Computed values

Calculations on Hf2VIn (space group P4/mmm) with DFT-PBEsol yield an average volume per atom of 19.2 A^3/atom. Calculations on YMn₂Ga₂ (space group P4/nmm) with DFT-PBEsol yield an average volume per atom of 17.2 A^3/atom. Calculations on TiV₂CrN₄ (space group Cmmm) with PET-OMat-S (machine-learned potential) yield an average volume per atom of 8.9 A^3/atom. Calculations on HgZnTe2 (space group P63mc) with WC yield an average volume per atom of 31.1 A^3/atom. With DFT-PBEsol, we obtain for Au2CdGeS3Se (space group Cm) an average volume per atom of 22.5 A^3/atom. With DFT-r2SCAN, we obtain for half-Heusler ErNiSb (under biaxial strain of -1% in the (110) plane) an average volume per atom of 20.3 A^3/atom. Experimentally, unstrained ErNiSb (F-43m) has a volume of 20.55 Å³/atom (diffraction). With DFT-r2SCAN, we obtain for AlB2-type HfB₂ (space group P6/mmm) an average volume per atom of 9.9 A^3/atom. In the lab, it shows a volume of 9.90 Å³/atom (diffraction). With DFT-r2SCAN, we obtain for Hf₂Ni₄ZnGa (space group P3̄m1) (uniaxial strain ε = +1.6% along [11̄00]) an average volume per atom of 14.1 A^3/atom. Calculations on CsNa5As2 (space group Immm) with MACE-MPA-0 (machine-learned potential) yield an average volume per atom of 33.7 A^3/atom. Calculations on ScPd2Sb (space group Immm) with r²SCAN+SOC yield an average volume per atom of 17.7 A^3/atom. With PET-OMat-S (machine-learned potential), we obtain for FeIn2S4 (space group I-4) an average volume per atom of 24.7 A^3/atom. With MACE-MPA-0 (machine-learned potential), we obtain for Cs2KCrF6 (space group Fm-3m) an average volume per atom of 19.9 A^3/atom. Experimentally, Cs2KCrF6 (Fm-3m) has a volume of 18.25 Å³/atom (diffraction). With DFT-r2SCAN, we obtain for PtTeSe (space group Pmn21) an average volume per atom of 23.4 A^3/atom. Calculations on Ta₂VSnSe₈ (space group P3m1) (uniaxial strain ε = -1% along [112̄0]) with rev-vdW-DF2 yield an average volume per atom of 22.7 A^3/atom. Calculations on Pb₃Sb₂O₈ (space group C2/m) with r²SCAN+rVV10 yield an average volume per atom of 16.0 A^3/atom. Calculations on InGaZnO4 (space group R3m) with DFT-HSE06 yield an average volume per atom of 11.7 A^3/atom. With PET-OMat-S (machine-learned potential), we obtain for Ti₂Mo₅Co (space group Pmmm) an average volume per atom of 15.2 A^3/atom. Calculations on V₂GaSi (space group P6₃/mmc) with DFT (LDA) yield an average volume per atom of 14.3 A^3/atom. With DFT-r2SCAN, we obtain for ordered PbZnSe₀.₅Te₁.₅ (space group P4̄m2) (P = 3 GPa) an average volume per atom of 32.1 A^3/atom. Calculations on C₇H₉N (space group C2/c) (P = 6 GPa) with PET-MAD-S 1.6+D3(BJ) (machine-learned potential) yield an average volume per atom of 6.8 A^3/atom. Experiment gives C7H9N (C2/c) at ambient pressure a volume of 9.41 Å³/atom (150 K, diffraction). Calculations on CsCoO2 (space group Fd-3m) with DFT-r2SCAN yield an average volume per atom of 19.0 A^3/atom. Calculations on KVHFBr₂ (space group Pmmm) with DFT-PBEsol yield an average volume per atom of 20.7 A^3/atom. Calculations on Ba₄Au₈SnBiAs₆ (space group I4̄2m) with DFT-PBEsol yield an average volume per atom of 23.7 A^3/atom. With r²SCAN+rVV10, we obtain for LiLa₂FeO₆ (space group R3̄) (under biaxial strain of -3% in the (112̄0) plane) (remark: not the ground state) an average volume per atom of 10.7 A^3/atom.